DFT results

| crystal | space group | system | functional | result | observed |
|---|---|---|---|---|---|
| Mg3La | Fm-3m | - | vdW-DF-cx | lowest zone-center optical phonon frequency (negative if imaginary) 177.0 cm^-1 | - |
| Sn3Si7 | I-4m2 | - | PET-OMAD-S (machine-learned potential) | shear modulus (VRH average) 29.39 GPa; Young's modulus (Voigt–Reuss–Hill average) 77.24 GPa; stiffness matrix element C11 113.0 GPa; stiffness matrix element C12 41.19 GPa; stiffness matrix element C13 53.87 GPa; stiffness matrix element C33 99.82 GPa | - |
| monoclinic HgAgAsS3 | Cc | (001)-plane biaxial strain: +0.5% | HSE06@PBE | calculated minimum vertical band gap 2.216 eV | unstrained HgAgAsS3 (Cc): optical gap = 1.9 eV (at an unstated temperature) |
| Mg2SiGeN4 | Pc | - | HSE06@PBE | calculated minimum vertical band gap 5.017 eV | - |